Computed values

## Zr2Nb6C3N5 (P3m1, trigonal), (0001) plane strained biaxially by -3%
DFT (PBE) results
average volume per atom: 11.2 Å³ per atom

## sodium lanthanum lead oxide NaLaPb2O6 (Amm2, orthorhombic)
DFT (PBE) results
average volume per atom: 15.8 Å³ per atom

## Ga2AsSb (P3m1, trigonal)
DFT (r2SCAN) results
average volume per atom: 25.9 Å³ per atom

## sodium gold nitride NaAu2N (P4/mmm, tetragonal)
RPBE results
average volume per atom: 22.9 Å³ per atom

## cesium lutetium sulfide CsLuS2 (R-3m, rhombohedral)
PET-MAD-S 1.6 (machine-learned potential) results
average volume per atom: 27.6 Å³ per atom

## LuOBiS2 (P4/nmm, tetragonal)
PBE+D3(BJ)-ATM results
average volume per atom: 20.8 Å³ per atom

## Mg2Si (Fm-3m)
DFT (r2SCAN) results
average volume per atom: 21.1 Å³ per atom
observed: volume = 21.22 Å³/atom (diffraction)

## manganese telluride MnTe (P63/mmc, hexagonal)
MACE-MPA-0 (machine-learned potential) results
average volume per atom: 23.9 Å³ per atom
observed: MnTe (Fm-3m): volume = 26.73 Å³/atom (diffraction)

## SnGe2SiO8 (Imm2, orthorhombic), under 8 GPa pressure
rigid-ion Morse (force field) results
average volume per atom: 9.5 Å³ per atom

## strontium zirconium selenide SrZrSe3 (P63/mmc, hexagonal), under 1 GPa pressure
PET-OMat-S (machine-learned potential) results
average volume per atom: 27.1 Å³ per atom

## Dy2FeNi2B6 (Cmmm)
DFT (PBE) results
average volume per atom: 10.6 Å³ per atom

## scandium indium aluminum oxide ScIn2AlO6 (R3, rhombohedral)
SevenNet-l3i5 (machine-learned potential) results
average volume per atom: 11.7 Å³ per atom

## tantalum niobium vanadium oxide TaNb2VO10 (Amm2, orthorhombic)
DFT (PBE) results
average volume per atom: 16.7 Å³ per atom

## Gd2O3 (Ia-3)
MACE-MPA-0 (machine-learned potential) results
average volume per atom: 16.0 Å³ per atom
observed: volume = 15.80 Å³/atom (293 K, diffraction)

## Hf-Al compound HfAl (P4/mmm, tetragonal)
DFT (r2SCAN) results
average volume per atom: 18.5 Å³ per atom

## Ag-Cu-Al compound Ag2Cu2Al (R3m, rhombohedral), +2.4% uniaxial deformation along [0001]
EAM (force field) results
average volume per atom: 15.3 Å³ per atom

## Ba-Tl compound BaTl2 (P63/mmc, hexagonal), (0001) plane strained biaxially by +1.5%
MACE-MPA-0 (machine-learned potential) results
average volume per atom: 35.9 Å³ per atom

## rhombohedral LaAlO3, under 2 GPa pressure
DFT (PBEsol) results
average volume per atom: 10.7 Å³ per atom
observed: LaAlO3 (R-3c) at ambient pressure: volume = 10.85 Å³/atom (diffraction)

## ZrTaSi4 (F222), +2% uniaxial strain along [001]
DFT (PBEsol) results
average volume per atom: 15.4 Å³ per atom

## monoclinic WO3 (P21/c, monoclinic)
DFT (PBE) results
average volume per atom: 14.3 Å³ per atom
observed: volume = 13.22 Å³/atom (diffraction)

## KAgAl2F8 (Cmmm)
DFT (PBEsol) results
average volume per atom: 12.6 Å³ per atom

## yttrium scandium nitride YSc4N5 (I4/m, tetragonal)
PET-MAD-S 1.6 (machine-learned potential) results
average volume per atom: 12.0 Å³ per atom

## SnSi4Ge5 (Cm, monoclinic), +4.5% uniaxial deformation along [001]
DFT (LDA) results
average volume per atom: 22.4 Å³ per atom

## orthorhombic BaPbO3, starting from the Imma phase
MACE-MPA-0 (machine-learned potential) results
average volume per atom: 16.4 Å³ per atom
observed: volume = 15.44 Å³/atom (diffraction)